{"compound": "Co5CaO10", "space_group": "#2", "method": "r2SCAN+U", "ΔE_f [eV/atom]": -1.35}
{"compound": "MoNbSi4", "space_group": "#123", "method": "DFT (r2SCAN)", "ΔE_f [eV/atom]": -0.44}
{"compound": "YSbO4", "space_group": "#15", "method": "DFT (r2SCAN)", "ΔE_f [eV/atom]": -2.59}
{"compound": "Ba6HfO8", "space_group": "Fm-3m", "method": "DFT (r2SCAN)", "ΔE_f [eV/atom]": -3.00}
{"compound": "Ba3CaPd3Si20", "space_group": "Pm-3n", "method": "DFT (r2SCAN)", "ΔE_f [eV/atom]": -0.33}
{"compound": "GaAgGeSe4", "space_group": "#82", "method": "r2SCAN+rVV10", "ΔE_f [eV/atom]": -0.40}
{"compound": "V2PdBaNa2O8", "space_group": "#2", "method": "r2SCAN+rVV10", "ΔE_f [eV/atom]": -2.42}
{"compound": "Sn3Co4LuSb9", "space_group": "#146", "method": "r2SCAN+rVV10", "ΔE_f [eV/atom]": -0.18}
{"compound": "MgAl2Ta2O9", "space_group": "Cc", "method": "DFT (r2SCAN)", "ΔE_f [eV/atom]": -3.14}
{"compound": "C7N", "space_group": "#160", "method": "DFT (r2SCAN)", "ΔE_f [eV/atom]": 0.15}
{"compound": "W4Gd2O15", "space_group": "#14", "method": "DFT (r2SCAN)", "ΔE_f [eV/atom]": -2.71}
{"compound": "BiMg2KSe", "space_group": "#10", "method": "r2SCAN+rVV10", "ΔE_f [eV/atom]": -0.92}
{"compound": "CuBaCsO2", "space_group": "#62", "method": "r2SCAN+U", "ΔE_f [eV/atom]": -1.81}
{"compound": "MoCu3O6", "space_group": "#205", "method": "r2SCAN+U", "ΔE_f [eV/atom]": -1.24}
{"compound": "Cd4Ag3Nb7Ti2", "space_group": "#123", "method": "DFT (r2SCAN)", "ΔE_f [eV/atom]": -0.04}
{"compound": "Bi6Mg2Ca", "space_group": "#166", "system": "NSP calculation", "method": "r2SCAN+rVV10", "ΔE_f [eV/atom]": -0.26}
{"compound": "ZnNO2F3", "space_group": "#176", "method": "HSE06+D3", "ΔE_f [eV/atom]": -1.22}
{"compound": "SnAg4", "space_group": "#11", "method": "r2SCAN+rVV10", "ΔE_f [eV/atom]": 0.00}
{"compound": "AlZn2Nb", "space_group": "#123", "method": "DFT (r2SCAN)", "ΔE_f [eV/atom]": -0.33}
{"compound": "AlGeO3", "space_group": "#162", "method": "DFT (r2SCAN)", "ΔE_f [eV/atom]": -2.46}
{"compound": "ordered Cs1.5K0.5ReN3", "space_group": "#8", "method": "DFT (r2SCAN)", "ΔE_f [eV/atom]": -0.47}
{"compound": "ruthenarsenite (ruthenium arsenide)", "method": "DFT (r2SCAN)", "ΔE_f [eV/atom]": -0.31}
{"compound": "MgAs2Br2", "space_group": "#166", "method": "rev-vdW-DF2", "ΔE_f [eV/atom]": -0.89}
{"compound": "BONH2", "space_group": "P21/c", "method": "DFT (r2SCAN)", "ΔE_f [eV/atom]": -1.22}
{"compound": "Al4Si4C7", "space_group": "#166", "method": "DFT (r2SCAN)", "ΔE_f [eV/atom]": -0.19}
{"compound": "TmNaF4", "space_group": "#143", "method": "DFT (r2SCAN)", "ΔE_f [eV/atom]": -4.06}
{"compound": "scheelite-type lead tungstate", "space_group": "#88", "method": "DFT (r2SCAN)", "ΔE_f [eV/atom]": -2.08, "expt.": "formation enthalpy = -1121 kJ/mol, or -1.937 eV/atom (298 K, Kubaschewski's thermochemical tables)"}
{"compound": "K6Ta3Nb3O12(BO3)4", "space_group": "Pm", "method": "DFT (r2SCAN)", "ΔE_f [eV/atom]": -2.81}
{"compound": "NaSiB6", "space_group": "Cmcm", "method": "r2SCAN+rVV10", "ΔE_f [eV/atom]": -0.04}
{"compound": "SnP2", "space_group": "#113", "method": "hybrid DFT (HSE06)", "ΔE_f [eV/atom]": 0.04}
{"compound": "rock-salt scandium nitride", "method": "DFT (r2SCAN)", "ΔE_f [eV/atom]": -2.18, "expt.": "formation enthalpy = -68 kcal/mol (298 K)"}
{"compound": "MnZn3O4", "space_group": "#156", "method": "r2SCAN+U", "ΔE_f [eV/atom]": -1.77}